When La$_{2}$Ni$_{3}$ in Cmce, #64 is calculated with MACE-MPA-0 (machine-learned potential), the atomic volume is 19.4 Å^3/atom. In the lab, it shows a volume of 19.68 Å³/atom (diffraction).
We ran MS2 on PdGa in Pm-3m, #221 and found that its atomic volume is 14.4 Å^3/atom. As measured, PdGa (P213) has a volume of 14.68 Å³/atom (295 K, diffraction).
When NbIrPb in F-43m is calculated with PET-OMat-S (machine-learned potential), the atomic volume is 21.1 Å^3/atom.
When LiZrCoPb in F-43m is calculated with PET-OMat-S (machine-learned potential), the atomic volume is 16.4 Å^3/atom.
When Nb4Rh4As3P in Pm is calculated with HSE, the atomic volume is 14.9 Å^3/atom.
We ran LDA on GaPdMn$_{2}$N in P4/mmm, #123 (remark: not the ground state) and found that its atomic volume is 11.6 Å^3/atom.
We ran r²SCAN on chalcopyrite AgAlSe2 in I-42d (+0.5% biaxial strain in the (001) plane) and found that its atomic volume is 24.6 Å^3/atom. Experimentally, unstrained AgAlSe2 (I-42d) has a volume of 23.83 Å³/atom (diffraction).
We ran r²SCAN on MnFe$_{4}$Pt$_{3}$ in Pm, #6 (-2% biaxial strain in the (001) plane) and found that its atomic volume is 13.4 Å^3/atom.
We ran GGA-PBEsol on Cd$_{2}$CoC$_{10}$N$_{4}$O$_{8}$H$_{14}$Cl$_{4}$ in P-1, #2 (remark: doubtful) and found that its atomic volume is 12.0 Å^3/atom.
When SnGe$_{6}$Se$_{3}$S$_{2}$Te$_{2}$ in Imm2, #44 (at 2 GPa) is calculated with r²SCAN, the atomic volume is 23.5 Å^3/atom.
We ran LDA on Mg$_{2}$CuAlTe$_{4}$ in I-42m, #121 and found that its atomic volume is 29.0 Å^3/atom.
When ordered MgSi$_{0.5}$Ge$_{0.5}$O$_{3}$ in P1, #1 (-1.5% uniaxial strain along [001]) is calculated with r²SCAN, the atomic volume is 10.7 Å^3/atom.
We ran MACE-MPA-0 (machine-learned potential) on Al$_{6}$PAs$_{5}$ in R3, #146 and found that its atomic volume is 23.1 Å^3/atom.
We ran MACE-MPA-0 (machine-learned potential) on ScSb2 in P4/nmm and found that its atomic volume is 25.2 Å^3/atom.
We ran r2SCAN+rVV10 on In$_{2}$ZrCl$_{6}$ in P-31m, #162 (at 6 GPa) and found that its atomic volume is 24.8 Å^3/atom.
When ordered Hg$_{0.75}$Zn$_{0.25}$S$_{0.5}$Te$_{0.5}$ in P3m1, #156 (+1.2% biaxial strain in the (0001) plane) is calculated with Stillinger-Weber (force field), the atomic volume is 28.1 Å^3/atom.
We ran GGA-PBEsol on SmMn$_{2}$Sn$_{2}$ in I4/mmm, #139 and found that its atomic volume is 21.7 Å^3/atom.
We ran rVV10 on C$_{18}$H$_{16}$S$_{2}$ in P2$_{1}$/c, #14 and found that its atomic volume is 9.7 Å^3/atom. As measured, C18H16S2 (P21/c) has a volume of 10.58 Å³/atom (300 K, diffraction).
When SrPbZrVO6 in F-43m is calculated with PET-OMat-S (machine-learned potential), the atomic volume is 13.3 Å^3/atom.
We ran HSE on ordered BeSiP$_{1.5}$As$_{0.5}$ in P1, #1 (P1 order with 58% unlike pairs) and found that its atomic volume is 17.1 Å^3/atom.
We ran MACE-MPA-0 (machine-learned potential) on ZnAuSb in P6$_{3}$mc, #186 and found that its atomic volume is 22.5 Å^3/atom.
When KO (potassium peroxide) in Cmce, #64 (-0.75% uniaxial strain along [100]) is calculated with PET-MAD-S 1.6+D3(BJ) (machine-learned potential), the atomic volume is 18.3 Å^3/atom. Experimentally, unstrained KO (Cmce) has a volume of 19.10 Å³/atom (diffraction).
When Nb2SnTe6 in C2/m is calculated with r2SCAN+D3(BJ), the atomic volume is 26.7 Å^3/atom.
When Mg$_{2}$Ge (magnesium germanide) in P4/nmm, #129 is calculated with r²SCAN, the atomic volume is 20.2 Å^3/atom.